Computed values

1. BiSbTe$_3$ (R3m), two-dimensional structure, 2 layers thick: PBEsol+D3(BJ) theoretical E$_g$ (direct) 0.452 eV
2. 2H delafossite AuAlO$_2$ (10$\bar{1}$0) surface, film thickness 5.1 Å: HSE06@PBE theoretical E$_g$ (direct) 3.338 eV
3. In$_2$O$_2$ClBr (Pmm2), two-dimensional structure, 2 layers thick: GLLB-SC theoretical E$_g$ (direct) 3.942 eV
4. SnSSe (P6$_3$mc), two-dimensional structure, 2 layers thick: HSE06@PBE theoretical E$_g$ (direct) 1.761 eV
5. Sr$_2$PdO$_3$, (001)-oriented film, around 13 angstroms thick, outermost strontium swapped out for calcium: optB88-vdW theoretical E$_g$ (direct) 0.508 eV
6. SnSi5 (Imm2), (010) surface, 11.9 Å film, hydrogen-capped: DFT (PBEsol) theoretical E$_g$ (direct) 0.506 eV
7. trirutile-type MgTa$_2$O$_6$ (001) surface, film thickness 18.4 Å: DFT (PBE) theoretical E$_g$ (direct) 2.718 eV [observed: MgTa2O6 (P42/mnm): optical gap = 4.28 eV (at an unstated temperature, from the absorption edge in transmission, on a single crystal)]
8. NaCl-type SnTe (001) surface, film thickness 16.0 Å: SCAN theoretical E$_g$ (direct) 0.327 eV [observed: bulk SnTe (NaCl type, Fm-3m): band gap = 0.18 eV (300 K)]
9. Al$_4$PAs$_3$ (010) surface (Cm), film thickness 6.0 Å: PBE0@PBE theoretical E$_g$ (direct) 2.549 eV
10. WZ GaAs (11$\bar{2}$0) surface, film thickness 8.0 Å: hybrid DFT (HSE06) theoretical E$_g$ (direct) 2.376 eV [observed: bulk GaAs (F-43m): band gap = 1.43 eV (bulk)]
11. WSeS (P$\bar{3}$m1), two-dimensional structure, 5 layers thick: LAK theoretical E$_g$ (direct) 1.912 eV [observed: WSeS (alloy, P63/mmc): optical gap = 1.77 eV (1 layer, micro-photoluminescence peak)]
12. Na$_2$PdC$_2$ (11$\bar{2}$0) surface (P$\bar{3}$m1), film thickness 4.5 Å: DFT (r2SCAN) theoretical E$_g$ (direct) 1.505 eV [observed: bulk Na2PdC2 (P-3m1): smallest direct gap = 2.09 eV (powder, diffuse reflectance)]
13. PbCdS$_2$ (10$\bar{1}$0) surface (R$\bar{3}$m), film thickness 3.5 Å: PBE+D3(BJ) theoretical E$_g$ (direct) 0.913 eV
14. CuPt-ordered In$_2$PAs (11$\bar{2}$0) surface, film thickness 6.3 Å: DFT (PBE) theoretical E$_g$ (direct) 0.840 eV
15. ZnWO$_4$ (C2/c), two-dimensional structure, 3 layers thick: r²SCAN0 theoretical E$_g$ (direct) 5.871 eV
16. LaAlH$_6$ (R$\bar{3}$m): HSE06@PBE theoretical E$_g$ (direct) 4.231 eV
17. anatase HfO$_2$ (110) surface, film thickness 7.0 Å: BLYP theoretical E$_g$ (direct) 3.437 eV [observed: bulk HfO2 (phase not stated): smallest direct gap = 5.9 eV]
18. MgZnO2 (Cm), (010) surface, 6.5 Å film: DFT-LDA theoretical E$_g$ (direct) 2.007 eV [observed: MgZnO2 (alloy, P63mc): band gap = 4.5 eV (film)]
19. GeSi$_3$ (11$\bar{2}$0) surface (R3m), hydrogen-terminated film, 3.9 Å thick: DFT (PBE) theoretical E$_g$ (direct) 2.174 eV
20. orthorhombic GeS (Pnma), two-dimensional structure, 3 layers thick: DFT-LDA theoretical E$_g$ (direct) 1.282 eV [observed: bulk GeS (Pnma): smallest direct gap = 1.7 eV (single crystal, 20 K, photoreflectance)]
21. GeSc2Se2Te2 (Imm2), (100) surface, 8.5 Å film: hybrid DFT (HSE06) theoretical E$_g$ (direct) 1.122 eV
22. Sb$_4$SeTe$_5$ (C2/m), two-dimensional structure, 1L nanosheet: rev-vdW-DF2 theoretical E$_g$ (direct) 0.873 eV
23. LiAlO2 (P41212): DFT (r2SCAN) theoretical E$_g$ (direct) 5.458 eV
24. ScSbSeTe$_2$ (R3m), two-dimensional structure, 1L nanosheet: DFT-LDA theoretical E$_g$ (direct) 1.169 eV